## MgZn2Te3 [Cc], (010) surface
HSE06, as a correction to r2SCAN+rVV10 results
HSE06-calculated ionization energy (IE): 5.85 eV
HSE06 electron affinity: 3.11 eV

## cubic spinel ZnAl2S4
r2SCAN results
formation energy per atom: -1.21 eV per atom

## Ni2P2O7 [C2/m]
r2SCAN+U results
net magnetization: 0.00 μB per atom

## Ag24MnSb7O32 [C2, #5]
r2SCAN results
mass density: 7.60 g/cc
energy relative to the most stable decomposition products: 13 meV/atom
cohesive energy: 3.60 eV per atom

## Ca3AsP2 [P-62m, #189]
r2SCAN+rVV10 results
average volume per atom: 24.6 Å^3/atom

## Sr2ErMoO6 [P21/c], (010) surface
r2SCAN results
surface energy γ: 1.16 J m-2

## Sr4Bi3 [I-43d, #220]
r2SCAN results
formation energy per atom: -1.09 eV per atom

## BaPt2SnSb [P2_1/m, #11]
r2SCAN results
average volume per atom: 24.2 Å^3/atom

## Sn3WO6 [C2/c, #15]
HSE06 results
net magnetization: 0.00 μB per atom

## CuBe2GaSe4 [I-42m, #121]
HSE06 results
calculated VBM–CBM gap: 2.77 eV

## RbHgAs(11-24) surface [P6_3/mmc, #194]
r2SCAN results
valence band maximum below the vacuum level: 3.66 eV

## Ca2ScTaO6 [P21/c], (001) surface
r2SCAN results
surface energy γ: 1.36 J m-2

## tetragonal GeO2
LDA results
average volume per atom: 9.2 Å^3/atom
measured: volume = 9.26 Å³/atom (diffraction)

## CaPd2Ge2(1 0 5) surface [I4/mmm, #139]
r2SCAN results
WF: 3.70 eV

## Sr12Al14O33 [P1, #1], V_Al (q = 0), Al-rich
r2SCAN results
defect formation energy: 10.11 eV

## ZB InP
DD-r2SCANH with spin-orbit coupling results
DD-r²SCANH direct–fundamental gap difference Eg,dir − Eg: 0.00 eV

## Ti2InC MAX phase(0001) surface
r2SCAN results
surface energy γ: 1.89 J m-2

## α-Zn2V2O7 [C2/c]
r2SCAN results
ε∞ (r2SCAN): 4.25

## skutterudite IrSb3
HSE06 results
calculated VBM–CBM gap: 0.73 eV

## Co2CuSnGe [P-6m2, #187]
r2SCAN+rVV10 results
largest atom-resolved magnetic moment: 1.41 μB
magnetization: 0.00 T
unsigned degree of spin polarisation at EF: 0.00 %
E(lowest non-FM order) − E(FM): -25 meV per magnetic atom

## RbBa7W8O32(1 0 1) surface [P1, #1]
r2SCAN results
surface energy γ: 0.51 J m-2

## Cs3IO5 [Cmcm]
r2SCAN results
mass density: 5.05 g/cc
energy relative to the most stable decomposition products: -59 meV/atom
cohesive energy: 3.19 eV per atom

## A15 V3Ge
r2SCAN results
remark: the magnetic order is undecided
net magnetization: 0.12 μB per atom

## PdHg8As15 [P1]
r2SCAN+rVV10 results
remark: with spin-orbit coupling
energy relative to the most stable decomposition products: 105 meV/atom